DFT results

Task: estimate the r²SCAN+rVV10 result for RbH2PO4 (space group I-42d).
Answer: volume per atom 12.7 Å³ per atom
In the lab, RbH2PO4 (Fdd2) shows a volume of 13.04 Å³/atom (diffraction).

Task: estimate the PBE result for Zr5Pb3 (space group P63/mcm).
Answer: volume per atom 23.8 Å³ per atom
Measurements on Zr5Pb3 (P63/mcm) find a volume of 23.04 Å³/atom (diffraction).

Task: estimate the SCAN result for InCl$_{3}$ (space group C2/m).
Answer: volume per atom 27.5 Å³ per atom

Q: What does vdW-DF3-opt2 give for AlB2-type MgB2 (space group P6/mmm)?
A: The volume per atom is 9.5 Å³ per atom.
In experiments on MgB2 (P6/mmm), the volume is 9.68 Å³/atom (diffraction).

Q: What does r²SCAN+rVV10 give for EuIr2Si2 (space group I4/mmm)?
A: The volume per atom is 16.9 Å³ per atom.
When EuIr2Si2 (I4/mmm) is measured, the volume is 16.78 Å³/atom (diffraction).

Q: What does vdW-DF-cx give for Cu2ZnSiS4 (space group Pmn21)?
A: The volume per atom is 17.8 Å³ per atom.
When it is measured, the volume is 18.26 Å³/atom (296 K, diffraction).

Task: estimate the rVV10 result for hcp Co (space group P6$_{3}$/mmc).
Answer: volume per atom 11.0 Å³ per atom
When it is measured, the volume is 11.07 Å³/atom (diffraction).

Task: estimate the HSEsol result for D019 LaAl$_{3}$.
Answer: volume per atom 21.8 Å³ per atom

Q: What does r²SCAN+D4 give for UAs$_{2}$ (space group P4/nmm)?
A: The volume per atom is 21.6 Å³ per atom.
Measurements on it find a volume of 21.15 Å³/atom (diffraction).

Task: estimate the rev-vdW-DF2 result for KAg2SbS4 (space group I-42m).
Answer: volume per atom 25.1 Å³ per atom
Experiment gives it a volume of 25.01 Å³/atom (diffraction).

Q: What does r²SCAN+D4 give for Si2ON2 (space group Cmc21)?
A: The volume per atom is 11.8 Å³ per atom.
Experiment gives it a volume of 11.82 Å³/atom (diffraction).

Task: estimate the PBE result for K2O2 (space group Cmce).
Answer: volume per atom 19.7 Å³ per atom
Measurements on it find a volume of 19.10 Å³/atom (diffraction).